compound & symmetry & case & method & remark & result & lab value \\
\hline
Na2PtO2 & P-3m1 & on the lattice of Na2NiO2 & PBEsol+SOC & - & calculated E_gap 0.00 eV & - \\
BaZrN2 & I-42d & - & SOGGA & - & calculated E_gap 2.18 eV & BaZrN2 (P4/nmm): band gap 1.97 eV (polycrystal, optical absorption edge) \\
ZnCdO2 & P4/mmm & +3.6% uniaxial strain along [001] & DFT-LDA & - & electronic DOS in a window of about ±0.2 eV centered on the Fermi energy 0.072 states/eV per atom & - \\
Sb4S5 & No. 4 & - & r2SCAN+D3(BJ) & - & minimum optical phonon frequency ω_min at the Γ point (imaginary modes negative) 24.35 1/cm & - \\
Co2Si3 & No. 164 & - & DFT-LDA & - & electronic DOS in a window of about ±0.2 eV centered on the Fermi energy 0.306 states/eV per atom & - \\
BiGa3Te6 & R3m & - & TASK & - & electronic DOS in a window of about ±0.2 eV centered on the Fermi energy 0.232 states/eV per atom & - \\
BaZnTiSe4 & P4/nbm & - & SevenNet-0 (machine-learned potential) & - & cell volume per atom 30.2 A^3/atom & - \\
NaLiAg2HfS4 & P-42m & +1% biaxial strain in the (001) plane & r²SCAN & - & length of lattice vector a 6.107 Å; c 6.073 Å; volumetric mass density 4.049 g/cc; average nearest-neighbour interatomic distance 2.508 Å; distance from hafnium to the closest atom in its first coordination shell 2.395 Å; longest Hf bond length in the first coordination shell 2.395 Å & - \\
B5Bi2As2Sb & No. 160 & ε_biax = -1% in the (0001) plane & MACE-MPA-0 (machine-learned potential) & without LO-TO splitting & ω_max(Γ) 517 1/cm & - \\
MgTiCu2 & Fm-3m & - & r²SCAN & - & volumetric mass density 5.750 g/cc; average nearest-neighbour interatomic distance 2.654 Å; length of lattice vector a 6.129 Å; mean bond length between the Ti site and its 8 nearest neighbours 2.654 Å & - \\
LiZrPdIn & No. 216 & - & BLYP+SOC & - & cell volume per atom 18.3 A^3/atom & - \\
FeCuAl & No. 129 & - & SevenNet-0 (machine-learned potential) & - & cell volume per atom 12.1 A^3/atom & - \\